{"compound": "trigonal SrMg2P2O8", "space_group": "P-3", "method": "DFT (r2SCAN)", "calculated E_gap [eV]": 5.56}
{"compound": "cubic magnesium peroxide", "space_group": "Pa-3", "system": "[001] axis strained uniaxially by +3%", "method": "AM05", "energy relative to the unstrained structure [meV atom⁻¹]": 5.031, "σ_uniaxial (tensile > 0) [GPa]": 5.850}
{"compound": "Ag3GeS4", "space_group": "I-42m", "method": "DFT (r2SCAN)", "V/N [Å^3/atom]": 22.4}
{"compound": "LiSeAsS", "space_group": "Pm", "method": "PET-OMAD-S (machine-learned potential)", "GH [GPa]": 20.74, "Hill Young's modulus EH [GPa]": 51.76, "νH": 0.248, "polycrystalline longitudinal sound velocity [km s⁻¹]": 3.895, "aggregate shear-wave velocity VS [km s⁻¹]": 2.254, "elastic-constant Debye temperature TD [K]": 276.2}
{"compound": "orthorhombic Ta2Al3Si", "space_group": "Fmmm", "method": "hybrid DFT (HSE06)", "remark": "without LO-TO splitting", "highest-frequency Γ mode without LO–TO splitting [cm^-1]": 430}
{"compound": "EuCu2Sn2", "space_group": "C2/m", "system": "on the lattice of CaCu2Sn2", "method": "hybrid DFT (HSE06)", "remark": "without LO-TO splitting", "highest-frequency Γ mode without LO–TO splitting [cm^-1]": 213}
{"compound": "MgYRhCu", "space_group": "F-43m", "method": "DFT-PBEsol", "K0 [GPa]": 96}
{"compound": "monoclinic YScAl2N4", "space_group": "P2/m", "method": "DFT-PBEsol", "K0 [GPa]": 214}
{"compound": "full-Heusler Co2FeAl", "system": "-2% (001) biaxial strain", "method": "hybrid DFT (HSE06)", "remark": "without LO-TO splitting", "highest-frequency Γ mode without LO–TO splitting [cm^-1]": 365}
{"compound": "monoclinic Cu2SiS3", "space_group": "Cc", "system": "-1.5% biaxial strain in the (001) plane", "experiment": "unstrained Cu2SiS3 (Cc): band gap 2.56 eV (powder)", "method": "r²SCAN+D3(BJ)", "calculated minimum direct band gap [eV]": 1.583}
{"compound": "monoclinic Zr6InGa2N3", "space_group": "C2/m", "system": "in the unit cell of Zr6AlGa2N3", "method": "DFT (r2SCAN)", "frequency of the lowest Γ-point optical mode (negative values denote imaginary frequencies) [cm^-1]": 82.21}
{"compound": "tetragonal TiTaHfAl5", "space_group": "P4/mmm", "method": "hybrid DFT (HSE06)", "V/N [Å^3/atom]": 16.6}
{"compound": "tetragonal ZrMo2B2", "space_group": "I4/mmm", "method": "DFT-PBEsol", "remark": "doubtful: the cell is unstable against strain in DFT", "C11 [GPa]": 289.1, "C12 [GPa]": 335.5, "C13 [GPa]": 123.5, "C33 [GPa]": 488.2, "C44 [GPa]": 149.7}
{"compound": "tetragonal LaCoAl6", "space_group": "P4/mmm", "method": "DFT-PBEsol", "V/N [Å^3/atom]": 18.2}
{"compound": "tetragonal perovskite cesium strontium chloride", "method": "DFT-PBEsol", "direction-averaged optical dielectric constant": 2.684, "orientationally averaged refractive index in the long-wavelength limit": 1.638, "optical birefringence (extraordinary minus ordinary)": 0.018}
{"compound": "InB2P3", "space_group": "P3m1", "method": "hybrid DFT (HSE06)", "frequency of the lowest Γ-point optical mode (negative values denote imaginary frequencies) [cm^-1]": 45.33}
{"compound": "rhombohedral Hf2CrMn3", "space_group": "R-3m", "method": "MACE-MPA-0 (machine-learned potential)", "GH [GPa]": 57.85, "Hill Young's modulus EH [GPa]": 157.0, "C11 [GPa]": 279.5, "C12 [GPa]": 142.8, "C13 [GPa]": 135.6, "C33 [GPa]": 256.9}
{"compound": "LiS8", "space_group": "P-1", "method": "rVV10", "lattice parameter a [Å]": 5.194, "crystallographic density Dx [g/cm^3]": 2.258, "avg. NN distance rNN [Å]": 1.995, "min. S–1NN distance [Å]": 1.920, "distance from sulfur to the furthest atom in its first coordination sphere [Å]": 1.936}
{"compound": "Nb5Fe", "space_group": "P4/mmm", "system": "+1.6% biaxial strain in the (001) plane", "method": "DFT (r2SCAN)", "lattice parameter a [Å]": 3.294, "cell length c [Å]": 9.521, "crystallographic density Dx [g/cm^3]": 8.362, "avg. NN distance rNN [Å]": 2.804, "min. Fe–1NN distance [Å]": 2.760, "distance from iron to the furthest atom in its first coordination sphere [Å]": 2.760}
{"compound": "orthorhombic Ca4SeTe3", "space_group": "Cmmm", "system": "ε = +3% along [010], all other strain components zero", "method": "hybrid DFT (HSE06)", "calculated E_gap [eV]": 2.41}
{"compound": "rhombohedral Sc2InBN4", "space_group": "R3m", "method": "DFT (r2SCAN)", "calculated minimum direct band gap [eV]": 1.597}
{"compound": "rhombohedral V2SSeTe2", "space_group": "R3m", "method": "rVV10", "crystallographic density Dx [g/cm^3]": 5.740, "avg. NN distance rNN [Å]": 2.549, "lattice parameter a [Å]": 3.479, "cell length c [Å]": 38.77, "d_avg (V site to first-shell neighbours) [Å]": 2.546}
{"compound": "orthorhombic Cs2Ni2CoS4", "space_group": "Fmmm", "method": "r²SCAN+rVV10", "effective mass of electrons [m0]": 1.17}
{"compound": "tetragonal InGa2Al2P5", "space_group": "I-4m2", "method": "hybrid DFT (HSE06)", "calculated minimum direct band gap [eV]": 2.081}